r2SCAN+rVV10 run on AsAuNa2 (space group Cmcm, No. 63) (remark: without LO-TO splitting) finished: highest phonon wavenumber at q = 0 (without LO–TO splitting) = 237 cm⁻¹
r2SCAN+rVV10 run on AuCaIn2 (space group Cmcm, No. 63) finished: formation energy = -0.6 eV atom⁻¹
the Bethe-Salpeter equation (on r2SCAN's bands) run on Ca2CeO2F4 (space group P-3m1) finished: BSE binding energy of the lowest singlet exciton = 1.425 eV, E(first bright exciton) − E(S1) = 117 meV, total oscillator strength per unit volume of the lowest-energy bright exciton = 0.73 per nm³, exciton singlet–triplet splitting = 193.3 meV
r2SCAN+rVV10 run on Cl3CuY3 (space group Pm-3m, No. 221) finished: formation energy = -1.6 eV atom⁻¹
r2SCAN+rVV10 run on Br4Cl2MgSn2 (space group C2/m, No. 12) finished: computed Kane energy at the minimum direct band gap = 0.00 eV
r²SCAN run on AgGdTe2 (space group P3m1) finished: formation energy = -1.1 eV atom⁻¹
r2SCAN+rVV10 run on BaMg2Se3 (space group Immm, No. 71) finished: V/N = 26 Å3/atom
r2SCAN+rVV10 run on F3H2O (space group P2, No. 3) finished: volumetric mass density = 1.87 g/cm3, signed distance to the hull of all other phases (positive above) = 20 meV per atom, cohesion energy = 2.84 eV atom⁻¹
HSE06 run on Cl4I2Pb3 (space group R-3m, No. 166) finished: computed energy gap = 3.3 eV
r²SCAN run on AlGe3Li2 (space group P-4m2, No. 115) finished: net spin moment = 0.0 μ_B/atom
r²SCAN run on MgPdSn (space group P4/nmm, No. 129) finished: formation energy = -0.5 eV atom⁻¹
HSE06 run on O8ScSe2V (space group P21/c, No. 14) finished: computed energy gap = 4.1 eV
r2SCAN+rVV10 run on HfRb2S3 (space group Cmcm, No. 63) finished: formation energy = -1.7 eV atom⁻¹
HSE06 run on CaP2S6Sn (space group P21, No. 4) finished: computed energy gap = 2.9 eV
r2SCAN+D4 run on BiOI (space group C2/m) finished: static εr = 21
anisotropic Eliashberg theory in PBEsol run on Ge3Pt2Zn (space group P-4m2, No. 115) finished: critical temperature within the anisotropic Migdal–Eliashberg formalism = 0.5 K
r²SCAN run on Ca3Pd2 (space group R-3, No. 148) finished: formation energy = -0.6 eV atom⁻¹
r²SCAN run on HoLa3O4Te2 (space group P4mm, No. 99) finished: volumetric mass density = 6.96 g/cm3, signed distance to the hull of all other phases (positive above) = 20 meV per atom
r²SCAN run on A-type Ho2O3 (remark: 4f moments left out) finished: net spin moment = 0.0 μ_B/atom
HSE06 run on PdPtSe2Sn2 (space group P21, No. 4) finished: computed energy gap = 0.3 eV
r²SCAN run on BrNTh (space group P4/nmm, No. 129) (remark: relaxed again to a c axis 8% longer than its try's; without LO-TO splitting) finished: highest phonon wavenumber at q = 0 (without LO–TO splitting) = 581 cm⁻¹
r2SCAN, of the electrons alone, at long wavelengths run on scheelite LuO4P finished: real part of the refractive index = 1.860, birefringence = 0.020; vs expt.: LuO4P (I41/amd): refractive index 1.675 (at 589 nm, in the basal plane)
PBEsol run on Tc2ZnZr (space group Fm-3m, No. 225) finished: V/N = 15 Å3/atom
PBEsol run on B2O6U (space group C2/c, No. 15) finished: formation energy = -2.7 eV atom⁻¹; vs expt.: formation enthalpy -2543 kJ/mol (298.15 K, reaction calorimetry)